Simulation summary

formula, space group, functional, result, experiment
LiNbO3, Pnma, DFT (r2SCAN), magnitude of C_Q(Nb) 10.5 MHz; frequency of the uppermost Nb NQR line 1.71 MHz, "LiNbO3 (R3c): quadrupole coupling = 22.02 MHz (for Nb, for ⁹³Nb)"
Zr6AuSb2, P-62m, DFT (r2SCAN), volume 22.3 Å3/atom, -
MnSn2O2Br2, C2/m, r2SCAN+U+rVV10, 2p orbital population per O atom (occupied states) 5.0; normalized first moment of the occupied O 2p projected density of states about the VBM -3.92 eV; 4p orbital population per Br atom (occupied states) 5.5; normalized first moment of the occupied Br 4p projected density of states about the VBM -2.82 eV, -
Tl2MgVF6, Fm-3m, r2SCAN+U, mean net atomic charge of Tl from Bader analysis 0.87 e; mean net atomic charge of Mg from Bader analysis 1.80 e; mean net atomic charge of V from Bader analysis 1.63 e; mean net atomic charge of F from Bader analysis -0.86 e, -
In5Ga2Sn4, P2/m, DFT (r2SCAN), 5s orbital population per In atom (occupied states) 1.4; mean energy of the filled indium 5s states measured from the Fermi level -4.54 eV; 5p orbital population per In atom (occupied states) 1.7; mean energy of the filled indium 5p states measured from the Fermi level -3.66 eV; 4s orbital population per Ga atom (occupied states) 1.4; mean energy of the filled gallium 4s states measured from the Fermi level -5.21 eV, -
CeAcTaN4, Cmcm, DFT (r2SCAN), electron effective mass 2.50 m_0, -
C20H18F4N2NiO6, P-1, r2SCAN+rVV10 shifted to the HSE06 gap, 589 nm refractive index along an indicatrix axis inclined at 43° to a 1.53; refractive index at 44° from [001] at a wavelength of 589 nm 1.73; refractive index at 589 nm in a direction 43° from the b axis 1.78, -
K2Sc2HfS6, C2/m, DFT (r2SCAN), density-of-states mass of conduction electrons 2.0 m_0; effective DOS N_c (T = 300 K) 6.9e+19 cm⁻³; energy of the next conduction band above the lowest one 0.25 eV; effective mass (holes) 0.70 m_0; effective hole mass for density of states calculations 2.0 m_0; effective density of states in the valence band at room temperature 7.2e+19 cm⁻³, -